Calculated properties

Compound, Symmetry, Case, experiment, Theory, Result
Cs2 Hg1 Se2, No. 12, -, -, optPBE-vdW, average electron effective mass 0.38 m_e
Cu1 Fe1 O3 Se1 Sr2, No. 129, -, "ordered moment = 4.07 μB (for Fe, 1.5 K, neutron powder diffraction)", HSE06, maximum local spin moment 4.154 μ_B
Ba1 F1 Sc1 Te2, No. 123, -, -, WC, ΔEf -2.23 eV/atom
Hg2SnGeBi3P, P1, -, -, PBEsol, V/N 31.4 Å³/atom
Bi2 Ge1 O5, No. 36, +1% equibiaxial strain in (100), "Bi2 Ge1 O5 (orthorhombic, Cmc21): optical gap = 3.35 eV (powder, nanostructure, from absorption edge near 370 nm, nanosheet microflowers, UV-vis diffuse reflectance)", TM, calculated band gap 2.44 eV
Hf3 Nb1 S8, No. 166, -, -, rev-vdW-DF2, V/N 21.7 Å³/atom
ordered Cd0.8Zn0.2S0.2Te0.2Se0.6, No. 5, uniaxial strain ε = +2.4% along [010], -, PBEsol, calculated Eg^dir 0.476 eV
C10H14MgN4O8, P-1, at 1 GPa, -, HSE06+D3, distance from nitrogen to the furthest atom in its first coordination sphere 1.326 angstrom; relative volume variation -4.671 %